First-principles data

Within MACE-MPA-0 (machine-learned potential), BaCaZn₂Ge₂ (space group #187) is found to have a G_VRH of 25.58 GPa, a VRH-averaged elastic modulus E of 64.31 GPa, an elastic constant C11 of 99.28 GPa, an elastic constant C12 of 31.03 GPa, an elastic constant C13 of 28.00 GPa and an elastic constant C33 of 48.97 GPa.
Ge₁₅Si (space group #6) was studied in Tersoff (force field), where its volume per atom equals 22.5 Å³/atom.
Zr₄CN₃ (space group #166) (-1.2% biaxial strain in the (0001) plane) was studied in PBEsol, where its volume per atom equals 11.9 Å³/atom.
KYS₂ (space group #166) (+3% uniaxial strain along [1-100], other dimensions held) was studied in mBJ, where its calculated band-gap energy equals 3.44 eV. Experiment gives KYS2 (R-3m) a band gap of 4.01 eV (doped, band edge in photoluminescence excitation).
Within HSE06@PBE, Rb₂Sn₂O₃ (space group #166) (+1% biaxial strain in the (0001) plane) is found to have a calculated band-gap energy of 1.93 eV.
Within PBE, Zr₂W₃Ti₃Si₈ (space group #25) (+0.5% uniaxial strain along [001]) is found to have a maximum distance from Si to its first-shell neighbors of 3.131 angstrom.
zinc-blende ZnSe (-1.5% biaxial strain in the (001) plane) was studied in Stillinger-Weber (force field) (remark: without LO-TO splitting), where its highest phonon wavenumber at q = 0 (without LO–TO splitting) equals 343 cm⁻¹. Measurements on unstrained ZnSe (zinc blende, F-43m) find a highest zone-centre phonon of 205 cm⁻¹ (powder, 300 K, Raman scattering).
Within PBE, AgCuPdSn (space group #25) (remark: doubtful: it includes the strain energy of another functional's geometry) is found to have a formation energy of -0.13 eV/atom.
YGa2AlN4 (space group Cm) was studied in PET-MAD-S 1.6 (machine-learned potential) (remark: without LO-TO splitting), where its highest phonon wavenumber at q = 0 (without LO–TO splitting) equals 744 cm⁻¹.
SnSiO4 (space group P2) (at 4.5 GPa) was studied in PBE, where its volume per atom equals 13.1 Å³/atom.
Within PBEsol, ScGe2GaSe5 (space group P3m1) (remark: doubtful) is found to have a D(E) averaged from about 0.2 eV below to about 0.2 eV above EF of 0.091 states/eV per atom.
hexagonal La2O3 (space group P-3m1) (+6.75% shear strain between [1-100] and [11-20]) was studied in PBEsol, where its ΔE vs. the undeformed cell equals 9.752 meV/atom and its τ equals 2.890 GPa.
InAuAlAs₃ (space group #8) was studied in PW91 (remark: doubtful: it includes the strain energy of another functional's geometry), where its formation energy equals -0.10 eV/atom.
Within SevenNet-l3i5 (machine-learned potential), Ta₃NbIr₄ (space group #139) is found to have an elastic constant C44 of 84.43 GPa, a Poisson's ratio νH in the Hill approximation of 0.397, a speed of sound (longitudinal, polycrystalline) of 4.443 km s⁻¹, a transverse acoustic velocity vT in polycrystalline form of 1.838 km s⁻¹ and a Debye temperature ΘD from the average sound velocity of 244.8 K.
TaNbP₂ (space group #25) (-1% biaxial strain in the (010) plane) was studied in r2SCAN, where its cell parameter a equals 3.297 angstrom, its lattice parameter b equals 3.358 angstrom, its unit-cell edge length c equals 11.31 angstrom, its crystallographic density Dx equals 8.908 g/cm^3, its avg. NN distance rNN equals 2.520 angstrom and its shortest bond length from Nb to its first coordination sphere equals 2.519 angstrom.
Within LDA, LiNbO₃ (space group #12) (-2.25% biaxial strain in the (010) plane) is found to have a calculated minimum direct band gap of 3.529 eV. Experiment gives unstrained LiNbO3 (R3c) a smallest direct gap of 3.9 eV (single crystal, 298 K, direct transition).